Computed values

crystal, symmetry, system, functional, remark, result, measured
ordered ZnSe0.8S0.2, R3m, -, HSE06+D3, -, computed band gap 2.55 eV, "ZnSe0.8S0.2 (P63mc): band gap 2.84 eV (nanostructure, UV-vis absorption edge)"
MgAl2, Fd-3m, -, r2SCAN meta-GGA, -, shear modulus 36 GPa; Young's modulus 91 GPa, -
MgGa2GeN4, I-42m, -, r2SCAN meta-GGA, -, electronic permittivity by r2SCAN 5.15, -
AcPd2Ge2, C2/c, -, DFT (PBEsol), -, magnetic moment 0.00 μB per atom, -
ThTa2O7, C2/m, -, the Bethe-Salpeter equation for an X-ray absorption spectrum (on r²SCAN's bands), at one of O's 7 sites, cross-section at the first peak of the O K edge by the Bethe-Salpeter equation 2.18 Mb, -
Zr21S8, I4/m, -, r2SCAN meta-GGA, -, density 6.28 g/cm³; energy above competing phases 12 meV/atom; cohesive energy 5.96 eV/atom; states at Fermi level 0.72 per eV per atom, -
MnFeGa, P63/mmc, -, r2SCAN meta-GGA, -, bulk modulus 147 GPa, -
Li2ThCl6, P-31m, -, r2SCAN meta-GGA, -, density 3.48 g/cm³; energy above competing phases 27 meV/atom; cohesive energy 4.17 eV/atom, -
Ga2BiP, I-42d, carriers: holes, "HSE06 with spin-orbit coupling where it matters, at 300 K", -, density-of-states mass of the holes in HSE06 0.24 mₑ, -
ZnSiAsP, I212121, -, Boltzmann equation in r²SCAN+rVV10, -, "share of the lattice thermal conductivity that is tunnelling between modes at 300 K by the Boltzmann equation in r2SCAN 0.39 %; ratio of the best direction's lattice thermal conductivity to the worst's at 300 K by the Boltzmann equation in r2SCAN 1.09; lattice thermal conductivity in its worst direction at 300 K by the Boltzmann equation in r2SCAN 19.70 W/(m K); mean width of the phonons, as a share of their frequency, at 300 K by the Boltzmann equation in r2SCAN 0.71 %; mean lattice thermal conductivity in r2SCAN with dispersion forces at 300 K 20.63 W/(m K)", -
CaY2O4, Fd-3m, -, HSE06 hybrid DFT, -, magnetic moment 0.00 μB per atom, -
cubic pyrochlore cadmium pyroniobate, -, -, HSE06 hybrid DFT, -, computed band gap 3.61 eV, -
Zr2ZnAl3, P63/mmc, -, r²SCAN+rVV10, -, shear modulus 94 GPa; Young's modulus 224 GPa, -
InSiS3, R-3, temperature: 300, HSE06+D3, -, lattice thermal conductivity in its best direction at 300 K by the Boltzmann equation in HSE06 6.57 W/(m K); mean lattice thermal conductivity with one isotope of each element at 300 K by the Boltzmann equation in HSE06 5.32 W/(m K); share of the heat-carrying phonons' scattering that is by four-phonon collisions at 300 K by the Boltzmann equation in HSE06 5.9 %; free path beyond which half of the heat is carried at 300 K by the Boltzmann equation in HSE06 92.5 nm; lattice thermal conductivity along a at 300 K by the Boltzmann equation in HSE06 6.57 W/(m K); lattice thermal conductivity along b at 300 K by the Boltzmann equation in HSE06 6.57 W/(m K), -
hafnium silicon telluride, P4/nmm, -, vdW-DF-cx, -, magnetic moment 0.00 μB per atom, -
Ga3Te2S2, C2/m, -, r2SCAN meta-GGA, -, formation energy -0.35 eV per atom, -
Hg2ZnSe3, Imm2, -, HSE06 hybrid DFT, -, computed band gap 0.51 eV, -
iron trialuminide, P42/mnm, -, r2SCAN meta-GGA, -, density 3.73 g/cm³; energy above competing phases 19 meV/atom; cohesive energy 4.07 eV/atom, FeAl3 (C2/m): density 3.896 g/cm³
Ca8PdAu4, R-3m, -, r2SCAN meta-GGA, -, computed band gap 0.00 eV, -
K5Hg2Te5, C2/m, (311)-oriented surface, r²SCAN+rVV10, perhaps lowered by a distortion, surface energy 0.22 J/m², -
LaCoNiAs2, I-4m2, -, r2SCAN meta-GGA, -, shear modulus 51 GPa; Young's modulus 130 GPa, -
Sr3CaTi4O12, C2, -, "r²SCAN with the gap of HSE06, with independent particles", -, highest principal long-wave refractive index 2.22; energy of the single oscillator that stands for its dispersion 7.3 eV, -
YMn6Sn4Ge2, P6/mmm, -, r2SCAN meta-GGA, -, shear modulus 56 GPa; Young's modulus 131 GPa, -
Ca2VN3, C2/c, -, Boltzmann equation in r²SCAN, -, "share of the lattice thermal conductivity that is tunnelling between modes at 300 K by the Boltzmann equation in r2SCAN 17.51 %; ratio of the best direction's lattice thermal conductivity to the worst's at 300 K by the Boltzmann equation in r2SCAN 1.08; lattice thermal conductivity in its worst direction at 300 K by the Boltzmann equation in r2SCAN 3.24 W/(m K); mean width of the phonons, as a share of their frequency, at 300 K by the Boltzmann equation in r2SCAN 2.31 %; mean lattice thermal conductivity in r2SCAN at 300 K 3.34 W/(m K)", -
FeCo4Ga, P3m1, -, r2SCAN meta-GGA, -, computed band gap 0.00 eV, -
SrMgNi(PO4)2, P-1, -, r²SCAN+U, -, computed band gap 4.13 eV, -
Y3Ni3Sb4, I-43d, -, r²SCAN+rVV10, -, shear modulus 38 GPa; Young's modulus 99 GPa, -
wakefieldite (yttrium orthovanadate), -, temperature: 300, HSE06 hybrid DFT, -, lattice thermal conductivity along c at 300 K by the Boltzmann equation in HSE06 11.41 W/(m K), "thermal conductivity 9.5 W/(m K) (single crystal, along c, undoped, approximate literature average)"
Cs6Ni5F16, Cmce, -, r2SCAN meta-GGA, -, magnetic moment 0.00 μB per atom, -
PbCu2CdTe2S2, C2, -, r²SCAN+rVV10, -, volume 25.9 Å³ per atom, -
Sr3ZnON2, P4/mmm, -, perturbation theory (r²SCAN), -, "electronic permittivity, as AMSET was given it 5.0", -
trirutile-type magnesium tantalate, -, temperature: 300, "Boltzmann equation in PET-MAD, on a structure that the potential relaxed and DFT didn't", -, "mean lattice thermal conductivity at 300 K by the Boltzmann equation in a learned potential 3.81 W/(m K); lattice thermal conductivity in its best direction at 300 K by the Boltzmann equation in a learned potential 3.96 W/(m K); lattice thermal conductivity in its worst direction at 300 K by the Boltzmann equation in a learned potential 3.73 W/(m K); ratio of the best direction's lattice thermal conductivity to the worst's at 300 K by the Boltzmann equation in a learned potential 1.06; mean lattice thermal conductivity with one isotope of each element at 300 K by the Boltzmann equation in a learned potential 3.82 W/(m K); mean width of the phonons, as a share of their frequency, at 300 K by the Boltzmann equation in a learned potential 5.41 %", -